Simulation summary

We ran WC on AlBN2 (space group R3m) (+2% biaxial strain in the (0001) plane) and found that its direction-averaged hole mass m_h (harmonic mean) is 0.636 m_e.
When CsCl-type HgMn (space group Pm-3m) (-1% uniaxial strain along [001]) is calculated with GGA-PBEsol, the electronic density of states near the Fermi level (within about 0.4 eV) is 0.586 states/eV per atom, the maximum site-projected spin moment is 3.550 μB, the strain-induced change in total energy is -0.096 meV/atom and the σ_uniaxial (tensile > 0) is 0.023 GPa. Experimentally, unstrained HgMn (Pm-3m) has an ordered moment of 3.7 μB (powder, for Mn, neutron diffraction).
We ran GGA-PBE on AlB2-type vanadium diboride and found that its electronic density of states near the Fermi level (within about 0.2 eV) is 0.393 states/eV per atom and its mean Fermi speed is 5.040 10⁵ m/s.
When hexagonal W3Ta2N5 (space group P-6m2) is calculated with PET-OMat-S (machine-learned potential), the minimum optical phonon frequency ω_min at the Γ point (imaginary modes negative) is 51.41 cm-1.
When rock-salt PbSe (space group Fm-3m) is calculated with DFT-LDA, the polycrystalline longitudinal sound velocity is 3.468 km/s, the v_t (polycrystal) is 1.993 km/s and the Debye temperature from elastic wave velocities is 219.5 K. Measurements on it find a longitudinal speed of sound of 3200 m/s (300 K, ultrasonic pulse-echo), a transverse speed of sound of 1760 m/s (NaCl type) and a Debye temperature of 138 K (200 K, calorimetric).
We ran PBE+D3(BJ) on rhombohedral ordered In2CTe0.5Se0.5 (space group R3m) and found that its atomic volume is 23.5 A^3/atom.
We ran r2SCAN meta-GGA on tetragonal aluminum phosphate (space group I-4) and found that its atomic volume is 15.4 A^3/atom. In experiments on AlPO4 (I-4), the volume is 12.94 Å³/atom (diffraction).
We ran GGA-PBE on tetragonal Fe4Mn (space group I4/mmm) (-1% biaxial strain in the (001) plane) (remark: doubtful) and found that its electronic density of states near the Fermi level (within about 0.2 eV) is 0.916 states/eV per atom, its DOS spin polarization near E_F is 10.41 %, its maximum site-projected spin moment is 2.323 μB, its strain-induced change in total energy is 2.164 meV/atom and its mean biaxial stress (tension positive) is -3.737 GPa.
When trigonal In3BN4 (space group P3m1) is calculated with GGA-PBE, the minimum optical phonon frequency ω_min at the Γ point (imaginary modes negative) is -303.5 cm-1.
We ran GGA-PBEsol on cubic Al3TiN4 (space group Pm-3m) and found that its electronic density of states near the Fermi level (within about 0.2 eV) is 0.167 states/eV per atom.
When trigonal Al2YSi2 (space group P-3m1) (at 4 GPa) is calculated with SevenNet-0 (machine-learned potential) (remark: without LO-TO splitting), the top zone-centre optical mode is 366 cm-1.
We ran r²SCAN+rVV10 on hexagonal tantalum diselenide (space group P63/mmc) and found that its electronic density of states near the Fermi level (within about 0.2 eV) is 0.766 states/eV per atom.